First-principles data

Within PBE+D3(BJ), ordered GeS0.6Se1.4 (space group Cm, #8) is found to have a D_calc of 5.230 g cm⁻³, an average nearest-neighbour interatomic distance of 2.489 Å, a lattice constant a of 21.89 Å, a lattice parameter b of 3.535 Å, a unit-cell edge length c of 8.532 Å and a β (conventional cell) of 103.2 degrees. Within revPBE, CoNiGe2 (space group P21) is found to have a calculated bandgap energy of 0.0 eV. Within PBEsol, Ca2BiTaO6 (space group Pmm2, #25) is found to have a D_calc of 5.764 g cm⁻³, an average nearest-neighbour interatomic distance of 2.048 Å, a lattice constant a of 3.873 Å, a lattice parameter b of 7.779 Å, a unit-cell edge length c of 5.413 Å and an average distance from the Ca site to its 8 nearest neighbors of 2.696 Å. LiZnC12 (space group P6/mmm) was studied in MACE-MPA-0 (machine-learned potential) (remark: doubtful: it relaxed to a cell whose proportions differ from the given one's by over 8%), where its volume equals 12 A^3/atom. Within PBEsol, NaCl-type protactinium mononitride (remark: doubtful) is found to have a mean Fermi velocity ⟨vF⟩ of 3.933 10⁵ m/s. ScAl3O6 (space group P-3m1, #164) was studied in HSE06, where its calculated bandgap energy equals 6.1 eV. Mn3Pt9B5 (space group Amm2, #38) was studied in PBE, where its net magnetic moment μ equals 0.2 μB per atom. Within GW (G0W0@PBE), lanthanum yttrium sulfide (space group P3m1, #156) (+3.6% uniaxial strain along [0001]) is found to have a calculated minimum direct band gap of 3.354 eV. As measured, unstrained LaYS3 (P21/m) has a band gap of 2.0 eV (at an unstated temperature). Na2Zn2O3 (space group P43212) (+2% biaxial strain in the (100) plane) was studied in r2SCAN, where its conduction-band effective mass equals 0.29 m0. Hg5Sn (space group R32, #155) was studied in PBE+D3(BJ), where its density of electronic states g(E) within roughly 0.2 eV on either side of the Fermi level equals 0.347 states/eV per atom. Re2MoO9 (space group P-3m1) was studied in AM05, where its enthalpy of formation equals -1.8 eV atom⁻¹. V6Ni16As7 (space group Fm-3m) was studied in PBE, where its highest spin magnetic moment among all atomic sites equals 1.290 μB. HfZrNiP (space group P2_1/m, #11) was studied in PW91, where its enthalpy of formation equals -1.0 eV atom⁻¹. Si8C7Ge (space group Pm) (+1.5% uniaxial strain along [010]) was studied in PBEsol, where its volume equals 11 A^3/atom. NbTaC (space group R3m, #160) was studied in MS2, where its calculated bandgap energy equals 0.0 eV. Within PBE+U, rubidium iron tetrafluoride (space group Pmmn, #59) is found to have a lattice constant a of 7.810 Å, a lattice parameter b of 7.813 Å and a unit-cell edge length c of 6.382 Å. Within LDA, cubic barium metastannate is found to have a Poisson's ratio (Hill) of 0.239, an isotropic aggregate VP of 6.422 km s⁻¹, a polycrystalline transverse sound velocity of 3.759 km s⁻¹ and an elastic-constant Debye temperature TD of 520.1 K. Measurements on BaSnO3 (Pm-3m) find a Poisson's ratio of 0.221 (polycrystal, 95% dense, ultrasonic pulse-echo), a longitudinal speed of sound of 6150 m/s (cubic, single crystal, 298 K), a transverse speed of sound of 3333 m/s (cubic perovskite) and a Debye temperature of 497 K (single crystal, calorimetric, flux-grown, undoped). ZrNF (space group F-43m) was studied in PBE+U (remark: without LO-TO splitting), where its highest-frequency Γ mode without LO–TO splitting equals 501 1/cm. Y2GaAlN4 (space group P2/m, #10) was studied in PBEsol, where its lowest zone-center optical phonon frequency (negative if imaginary) equals 51.21 1/cm. Within r2SCAN, HfNbN2 (space group Cm, #8) (+2% biaxial strain in the (001) plane) is found to have a lattice constant a of 16.68 Å, a lattice parameter b of 3.204 Å, a unit-cell edge length c of 5.424 Å, a D_calc of 10.86 g cm⁻³, an average nearest-neighbour interatomic distance of 2.209 Å and a shortest N nearest-neighbour distance of 2.179 Å. Within optB88-vdW, nickel sulphide (space group P6_3/mmc, #194) (on the lattice of NiSe) is found to have a net magnetic moment μ of 0.0 μB per atom. TiSn (space group P6_3mc, #186) was studied in WC, where its density of electronic states g(E) within roughly 0.2 eV on either side of the Fermi level equals 1.010 states/eV per atom, its spin polarization ratio near the Fermi energy equals 3.34 % and its highest spin magnetic moment among all atomic sites equals 1.223 μB. SrCo2As2 (space group I4/mmm, #139) was studied in PBEsol, where its calculated bandgap energy equals 0.0 eV. Ge4S5TeSe2 (space group Cm, #8) was studied in PBEsol, where its average distance from the Ge site to its 6 nearest neighbors equals 2.505 Å. Within PW91, a 2D slab of Co2AsI is found to have a density of electronic states g(E) within roughly 0.2 eV on either side of the Fermi level of 0.954 states/eV per atom. HfSiC2 (space group R3m, #160) was studied in LDA, where its calculated bandgap energy equals 1.2 eV. Ge2SiN4 (space group P21/m) (+2% uniaxial strain along [001]) was studied in PBE (remark: doubtful), where its direction-averaged hole mass mh (harmonic mean) equals 1.593 m0. Sn2GeSi4 (space group R3m, #160) was studied in PBE, where its enthalpy of formation equals 0.2 eV atom⁻¹. ordered Sn0.5Ge0.5O2 (space group P-3m1, #164) (+1% biaxial strain in the (0001) plane) was studied in HSE06, where its calculated minimum direct band gap equals 2.789 eV. 1T-HfS2 (space group P-3m1) (+1% uniaxial strain along [1-100]) was studied in GLLB-SC, where its calculated minimum direct band gap equals 2.741 eV. Within PBEsol, BaCu2S2 (space group I4/mmm, #139) (remark: without LO-TO splitting) is found to have a highest-frequency Γ mode without LO–TO splitting of 301 1/cm. Within PBEsol, Mg3SeTe2 (space group Imm2, #44) (+3% uniaxial strain along [100]) is found to have a lattice constant a of 4.574 Å, a lattice parameter b of 13.34 Å, a unit-cell edge length c of 6.096 Å, a D_calc of 3.635 g cm⁻³, an average nearest-neighbour interatomic distance of 2.654 Å and a shortest Mg nearest-neighbour distance of 2.577 Å.